DFT results

ZrPt2S2Se4 (space group P3m1); HSE06+D3(BJ) (remark: doubtful: it includes the strain energy of another functional's geometry); formation energy per atom: -0.86 eV atom⁻¹
orthorhombic Mn3Ga2Al (space group Cmmm); DFT (LDA) (remark: doubtful: it includes the strain energy of another functional's geometry); formation energy per atom: -0.04 eV atom⁻¹
LaScF6 (space group Fm-3m); BEEF-vdW (remark: doubtful); reciprocal of the direction-averaged inverse hole effective mass: 5.953 mₑ
2H-germanium, -2% axial strain in the [1-100] direction; GFN1-xTB (tight binding); strain energy E_s: 2.874 meV per atom; σ (uniaxial, tension positive): -1.836 GPa
hexagonal Sr2PdAl2Ga (space group P-6m2); DFT (r2SCAN); formation energy per atom: -0.52 eV atom⁻¹
tetragonal Pb3BeN2O (space group P4/mmm); DFT (r2SCAN); ρ: 9.390 g/cm³; mean NN distance: 2.083 Å; lattice parameter along the a axis: 3.788 Å; c: 8.316 Å; average first-shell bond length around the Pb site: 2.644 Å
monoclinic Ga2Br4ICl (space group Cm); rVV10; lowest Γ-point phonon frequency excluding acoustic modes (imaginary reported as negative): 56.09 cm-1
hexagonal InCl (indium(I) chloride) (space group P63/mmc); PET-OMat-S (machine-learned potential) (remark: without LO-TO splitting); ω_max(Γ): 81 cm-1
tetragonal LaRhPb3 (space group I4mm); DFT (PBEsol) (remark: without LO-TO splitting); ω_max(Γ): 201 cm-1
hexagonal Zr3Sn (space group P63/mmc); v2-sregTM; mean density of states in a window of roughly ±0.2 eV centred on E_F: 0.849 states/eV per atom
TaMo3Au2 (space group Amm2); DFT (r2SCAN); formation energy per atom: 0.08 eV atom⁻¹
cubic RbTcF6 (space group Fm-3m); r²SCAN+rVV10 (remark: doubtful: the average over energy may be far from the value at the Fermi level itself, and can even change the other way); mean density of states in a window of roughly ±0.2 eV centred on E_F: 2.073 states/eV per atom
RuCuAl2 (space group P63mc); DFT (PBEsol); compression modulus: 148 GPa
orthorhombic BaCu2HfS4 (space group I222), +2.4% axial strain in the [100] direction; evGW0@r²SCAN; calculated band gap E_g: 2.28 eV
monoclinic Bi2Te2O7 (space group C2/m), +2% strain along [100], no Poisson relaxation; DFT (PBEsol); lowest Γ-point phonon frequency excluding acoustic modes (imaginary reported as negative): -63.90 cm-1; relative permittivity ε_r (electronic contribution, averaged over directions): 5.408; mean long-wavelength refractive index: 2.326
AgGaSeTe (space group I212121), on the lattice of AgInSeTe; r²SCANh; calculated band gap E_g: 0.98 eV
hexagonal Ta4AuSiC2 (space group P-6m2); DFT (r2SCAN); lattice parameter along the a axis: 3.202 Å; c: 12.86 Å; ρ: 14.15 g/cm³; mean NN distance: 2.327 Å
Y2NiSi (space group Amm2); MACE-MPA-0 (machine-learned potential); compression modulus: 72 GPa
trigonal Sr2CdI6 (space group P-31m), pressure: 3 GPa; HSE06+D3 (remark: without LO-TO splitting); ω_max(Γ): 158 cm-1
Mg2Cd2STe3 (space group Pmm2); PBEsol0+SOC; volume: 30.6 Å³ per atom
normal spinel magnesium orthostannate (space group Fd-3m); mBJ; calculated lowest direct band-gap energy E_dir: 3.858 eV
KSmSe2 (space group R-3m), at 1 GPa; DFT (PBEsol); magnetization M: 1.25 Bohr magnetons per atom
trigonal BaV2PdO8 (space group P-3), ε_biax = -2% in the (11-20) plane; SevenNet-l3i5 (machine-learned potential); strain energy E_s: 3.028 meV per atom; mean in-plane stress σ_∥ (positive = tensile): -1.617 GPa
Ba2CdWO6 (space group I4/m), at 6 GPa; SevenNet-l3i5 (machine-learned potential); volume: 14.6 Å³ per atom
orthorhombic Th2SiGeSe2 (space group Immm); MACE-MPA-0 (machine-learned potential) (remark: doubtful: the cell and its end members may not have kept one structure); ΔE_mix vs. I4/mmm ThSiSe and I4/mmm ThGeSe: -0.181 meV per atom
orthorhombic ZnSnO3 (zinc metastannate) (space group Amm2); DFT (LDA); calculated band gap E_g: 0.37 eV; vs experiment: ZnSnO3 (R-3): band gap = 3.7 eV (powder, optical absorption)
tetragonal ScInN2 (space group I41/amd), pressure: 2.5 GPa; DFT (r2SCAN); lowest Γ-point phonon frequency excluding acoustic modes (imaginary reported as negative): 148.0 cm-1; lattice thermal conductivity (κ_xx + κ_yy + κ_zz)/3 at 300 K: 16.06 W/m·K; lattice thermal conductivity κ_⊥ (normal to c) at 300 K: 16.47 W/m·K; c-axis lattice thermal conductivity at 300 K: 15.25 W/m·K; average lattice thermal conductivity of the isotopically pure crystal at 300 K: 16.08 W/m·K
orthorhombic Ti2TaSn (space group Ama2); DFT (PBEsol); volume: 17.6 Å³ per atom
cubic HfPdCuIn (space group F-43m), ε_biax = +1.5% in the (110) plane; HSE03; volume: 17.3 Å³ per atom
orthorhombic Cs2HgClBr3 (space group Immm); DFT (LDA); volume: 35.4 Å³ per atom
trigonal PtSSe (space group P3m1), pressure: 6 GPa; BEEF-vdW; volume: 18.5 Å³ per atom
hexagonal Nb4AuAlC2 (space group P-6m2); PET-MAD-S 1.6 (machine-learned potential); formation energy per atom: -0.55 eV atom⁻¹